First-principles data

formula, symmetry, case, theory, atomic volume [Å³ per atom], lab value
ZrCoNiCu, Pmmm, -, DFT-r2SCAN, 13.1, -
triclinic C3H6N10O3, "P1, triclinic", at 2 GPa, rVV10, 8.6, "C3H6N10O3 (P1) at ambient pressure: volume 9.53 Å³/atom (296 K, diffraction)"
tetragonal Mo8Ta, "I4/mmm, tetragonal", at 1.5 GPa, DFT-PBEsol, 15.5, -
tetragonal Br5Cs2OTa, "I4mm, tetragonal", at 3 GPa, PET-MAD-S 1.6 (machine-learned potential), 29.2, -
trigonal As2GaHf6, "P3, trigonal", -, DFT-PBEsol, 18.8, -
La2CoPtC, P4/mmm, -, MACE-MPA-0 (machine-learned potential), 20.1, -
tetragonal LaNd2OSn, "P4/mmm, tetragonal", -, PET-OMat-S (machine-learned potential), 25.0, -
B1-MoN, "Fm-3m, cubic", -, DFT-PBEsol, 9.9, MoN (P63mc): volume 10.01 Å³/atom (diffraction)